Simulation summary

DFT-PBE run on monoclinic GePdPtSi in P21/m, ε_biax = +0.5% in the (001) plane finished: V/N = 16.1 Å3/atom
PET-OMat-S+D3(BJ) (machine-learned potential) run on hexagonal AlAsBN in P-6m2, uniaxial [11-20] strain of +2% finished: V/N = 15.0 Å3/atom
MACE-MPA-0 (machine-learned potential) run on rhombohedral chromium selenide Cr2Se3 in R-3 finished: V/N = 20.8 Å3/atom; vs expt.: volume 19.49 Å³/atom (diffraction)
DFT (LDA) run on hexagonal INbP in P-6m2, external pressure of 0.5 GPa finished: V/N = 23.2 Å3/atom
DFT-PBE run on tetragonal tin tungsten oxide SnWO5 in I4mm, external pressure of 4 GPa finished: V/N = 18.4 Å3/atom
PBE+D3(BJ) run on 3R-MoSSe, uniaxial [11-20] strain of +3% finished: V/N = 18.6 Å3/atom
MACE-MPA-0+D3(BJ) (machine-learned potential) run on monoclinic Bi3SbTe6 in Pm, ε_biax = +3% in the (001) plane finished: V/N = 34.0 Å3/atom
DFT-PBE run on monoclinic cobalt iridium nickel silicide CoIr2NiSi4 in Pm, ε_biax = -1% in the (001) plane finished: V/N = 13.3 Å3/atom
BKS (force field) run on α-quartz SiO2 in P3221 finished: V/N = 12.7 Å3/atom; vs expt.: volume 12.55 Å³/atom (diffraction)
DFT-PBEsol run on monoclinic ordered ZnS0.6Te0.4 in C2, uniaxial [010] strain of +1% finished: V/N = 22.4 Å3/atom
DFT-PBEsol run on tetragonal ordered In0.5Ga1.5TlP3 in P-4m2 finished: V/N = 23.1 Å3/atom
rev-vdW-DF2 run on hexagonal rhenium molybdenum telluride ReMoTe4 in P-6m2 finished: V/N = 25.5 Å3/atom